Computed values

crystal  space group  case  functional  remark  result  lab value
CoIrPAs  Pmm2  -  TPSS  doubtful: it includes the strain energy of another functional's geometry  formation energy -0.2 eV/atom  -
Mo3Cr3Si2  R32  -3% uniaxial strain along [0001]  DFT (PBE)  -  calculated VBM–CBM gap 0.0 eV  -
CuSr2CBr  P4/mmm  -  PET-OMAD-S (machine-learned potential)  -  K0 51 GPa  -
Li2SrSnS4  I-42m  uniaxial strain ε = +1.2% along [100]  PBE+D3(BJ)  -  hole conductivity effective mass (directional harmonic mean) 0.742 m_0; strain energy per atom 0.690 meV/atom; uniaxial stress (tension positive) 0.831 GPa  -
Ge4SSeTe2  Pm  -  DFT-LDA  -  conduction-band effective mass 0.21 m_0  -
GeSi3C3Sn  Pmm2  uniaxial strain ε = +3% along [100]  TPSS  -  calculated VBM–CBM gap 0.0 eV  -
Sn2Si5C2Ge5  R3m  +2% [0001] uniaxial strain, lateral dimensions fixed  GFN1-xTB (tight binding)  -  calculated VBM–CBM gap 0.0 eV  -
HfTi2MoSi4  Pmmm  -  optB86b-vdW  doubtful: it includes the strain energy of another functional's geometry  formation energy -0.4 eV/atom  -
Ti2AlCu  P4/mmm  -  PET-OMat-S (machine-learned potential)  -  Hill shear modulus 48.33 GPa; Hill-averaged Young's modulus 127.2 GPa; C11 150.9 GPa; C12 93.00 GPa; C13 101.0 GPa; C33 146.7 GPa  -
PtPdSe2S2  -  ultrathin sheet  HSE06@PBE  doubtful  valence band maximum below the vacuum level 6.4 eV  -
CuSn5O6  -  ultrathin sheet  DFT (PBEsol)  -  average distance from each atom to its closest neighbor 2.104 angstrom; z_max − z_min of the atomic positions 2.534 angstrom; lattice parameter along the a axis 3.924 angstrom; unit-cell parameter b 10.87 angstrom; average nearest-neighbor distance at the 4-coordinate Cu site 1.926 angstrom  -
Na2H2OS  Pm  -  WC  -  calculated VBM–CBM gap 3.0 eV  -
GeSi2O6  C222  uniaxial strain ε = +2% along [001]  DFT (PBE)  -  lattice parameter along the a axis 5.160 angstrom; unit-cell parameter b 9.049 angstrom; lattice parameter c 5.839 angstrom; crystallographic density Dx 2.738 g/cm^3; average distance from each atom to its closest neighbor 1.649 angstrom; strain averaged over the two transverse directions -0.866 %  -
ordered CeCl1.5Br1.5  Pm  uniaxial strain ε = -1.2% along [010]  DFT (PBE)  -  magnetic moment per atom 0.2 μB/atom  -
V2WMoS8  P-6m2  -1.5% (0001) biaxial strain  RPBE  -  magnetic moment per atom 0.1 μB/atom  -
KCuH2O2  Amm2  6 GPa  DFT (PBE)  -  lattice parameter along the a axis 3.460 angstrom; unit-cell parameter b 3.676 angstrom; lattice parameter c 10.07 angstrom; crystallographic density Dx 3.545 g/cm^3; average distance from each atom to its closest neighbor 1.392 angstrom; average distance from the Cu site to its first coordination shell 2.011 angstrom  -
LuZr  Cm  uniaxial strain ε = -0.8% along [010]  DFT (PBEsol)  -  lattice parameter along the a axis 11.95 angstrom; unit-cell parameter b 3.268 angstrom; lattice parameter c 11.50 angstrom; crystallographic density Dx 9.022 g/cm^3; average distance from each atom to its closest neighbor 3.155 angstrom; shortest Zr–neighbor distance in the first coordination shell 3.130 angstrom  -
Ti4Co7Ge3Si3  R3m  -  DFT-LDA  doubtful: the average over energy may be far from the value at the Fermi level itself, and can even change the other way  density of states N(E) averaged over approximately EF ± 0.4 eV 0.746 states/eV per atom  -
ReMoSe4  P-6m2  -  DFT (PBE)  doubtful: it includes the strain energy of another functional's geometry  formation energy -0.4 eV/atom  -
PbCl2  P3m1  -  r2SCAN+rVV10  -  volume 30 Å^3/atom  PbCl2 (Pnma): volume 25.91 Å³/atom (diffraction)
ScIn2YN4  P3m1  -  DFT (PBE)  -  formation energy -0.8 eV/atom  -
MgZn2O3  Cmc2_1  Cmc21 ordering, 33% unlike pairs  PBE0@PBE  -  calculated lowest direct bandgap 3.814 eV  MgZn2O3 (alloy, P63mc): band gap 3.99 eV (film, optical transmission)
NiAl7  C2/m  -2.25% (001) biaxial strain  DFT (PBEsol)  doubtful: the k-mesh, or the interpolation on it, may be too coarse  density of states N(E) averaged over approximately EF ± 0.2 eV 0.397 states/eV per atom  -
Zr3Si3N8  R3  -  BLYP  -  calculated lowest direct bandgap 2.453 eV  -